Calculated properties

At the vdW-DF3-opt1 level, As₄Se₃ (R3̄m) shows a mean atomic volume of 22 Å3/atom.
At the DFT (PBEsol) level, ZnBe₃S₂Se₂ (R3m) (-4.5% biaxial strain in the (0001) plane) shows a mean atomic volume of 16 Å3/atom.
According to MACE-MPA-0 (machine-learned potential), IrLiAs₂O₆ (R3) (remark: doubtful: it relaxed to a cell whose proportions differ from the given one's by over 8%) has a mean atomic volume of 14 Å3/atom.
According to DFT (PBEsol), D022 Al₃Ta (I4/mmm) (+2% biaxial strain in the (001) plane) has a mean atomic volume of 16 Å3/atom. As measured, unstrained Al3Ta (I4/mmm) has a volume of 15.75 Å³/atom (293 K, diffraction).